crystal & symmetry & system & method & remark & electron affinity χ [eV] & measured \\
\hline
CaSnO$_3$ (calcium metastannate) & R$\bar{3}$ & (11$\bar{2}$0) facet, d$_{slab}$ = 11.0 Å & HSE06 & - & 3.31 & - \\
Pb$_3$S$_2$Se (010) surface & C2/c & d$_{slab}$ = 19.0 Å & GAM & - & 3.88 & - \\
Cl$_4$Sr (100) surface & P$\bar{1}$ & d$_{slab}$ = 10.2 Å & r2SCAN & - & 4.84 & - \\
CaZrP2 & - & (11-20) film, about 9 Å thick (on the ordered crystal's own axes), with Mg for the outermost Ca & r2SCAN & - & 4.49 & - \\
AlCsTe$_2$ (001) surface & C2/c & d$_{slab}$ = 11.9 Å & r2SCAN & - & 2.54 & - \\
Al$_2$As$_3$B (100) surface & I$\bar{4}$m2 & d$_{slab}$ = 7.5 Å & r2SCAN & - & 4.54 & - \\
Se$_4$Ti$_5$ (001) surface & I4/m & d$_{slab}$ = 3.4 Å & r2SCAN+SOC & - & 3.68 & - \\
CaGeO$_6$Se (11$\bar{2}$0) surface & P312 & d$_{slab}$ = 7.3 Å & r2SCAN+D3(BJ) & - & 4.77 & - \\
Mo$_3$S$_9$SeW$_2$ & Cm & free-standing 2D crystal, 2 ML & r2SCAN & doubtful & 4.08 & - \\
Br$_6$CdMn$_2$ & - & free-standing 2D crystal & HSE06 & - & 3.09 & - \\
aragonite (calcium carbonate) & - & (001) facet, d$_{slab}$ = 4.0 Å & r2SCAN+D3(BJ) & - & 0.96 & - \\
Pb3Sn2SeTe4 & I4/mmm & (110) surface, 12.6 Å film & PBEsol & - & 3.78 & - \\
CaCl$_2$Cs$_2$I$_2$ (100) surface & I4/mmm & d$_{slab}$ = 8.1 Å & PBEsol+D3(BJ) & - & 0.89 & - \\
Rb2PdH4 & P42/mnm & (100) surface, 5.8 Å film & r2SCAN+D3(BJ) & - & 1.10 & - \\
ordered Cd$_{0.5}$Hg$_{0.5}$S (100) surface & P$\bar{4}$m2 & d$_{slab}$ = 10.4 Å & PBEsol & - & 4.76 & - \\
CuC$_4$NH$_3$I & P$\bar{1}$ & free-standing 2D crystal, 2 ML & rev-vdW-DF2 & - & 3.82 & - \\
MnS$_2$O$_6$F$_2$ (manganese(II) fluorosulfate) & P$\bar{3}$ & free-standing 2D crystal, 3 ML & HSE06+D3(BJ) & - & 1.70 & - \\
In4GaP4Sb & Imm2 & (010) surface, 6.3 Å film & HSE06 & - & 4.62 & - \\
CoCuLa$_2$O$_6$ (11$\bar{2}$0) surface & R$\bar{3}$ & d$_{slab}$ = 8.2 Å & r2SCAN & doubtful & 5.21 & - \\
MgSnN2 & - & (100) film, about 9 Å thick ({10-10} on the underlying hexagonal axes) & PBEsol & - & 4.48 & - \\
HoOH & F-43m & (110) surface, 3.7 Å film & PBEsol+SOC & - & 3.74 & - \\
Mo3S2SeTe3 & Cm & sheet, 1 layer & HISS & doubtful & 4.20 & - \\
Ba$_2$Hf$_3$O$_8$ (110) surface & C2/m & d$_{slab}$ = 17.1 Å & PBEsol & - & 1.40 & - \\
cotunnite-type manganous fluoride (001) surface & Pnma & d$_{slab}$ = 10.3 Å & r2SCAN & not the ground state & 3.44 & - \\
MgSnF$_6$ (magnesium hexafluorostannate) & R$\bar{3}$ & (11$\bar{2}$0) facet, d$_{slab}$ = 8.0 Å & PBEsol & - & 4.78 & - \\
Al$_2$As$_6$Ga$_3$In (100) surface & C2 & d$_{slab}$ = 18.2 Å & TASK & - & 3.58 & - \\
SiTe (silicon monotelluride) & Cmc2$_1$ & free-standing 2D crystal, thickness 1 layer & r2SCAN+D3(BJ) & - & 3.85 & - \\
As$_3$BGa$_2$ (100) surface & I$\bar{4}$m2 & d$_{slab}$ = 7.5 Å & LDA & - & 4.75 & - \\
LiO & Pnma & (001) surface, 9.2 Å film & r2SCAN & - & 2.00 & - \\
CuLi$_5$O$_4$ (100) surface & C2/m & d$_{slab}$ = 4.5 Å & r2SCAN & - & 4.38 & - \\
NiAs-type baria (11$\bar{2}$0) surface & - & d$_{slab}$ = 15.0 Å & PBEsol & - & 0.84 & BaO (Fm-3m): electron affinity = 0.57 eV (powder, quoted from Tsou and Hensley) \\
NbSe2IBr & P-1 & sheet, 2 layers & rVV10 & - & 4.34 & - \\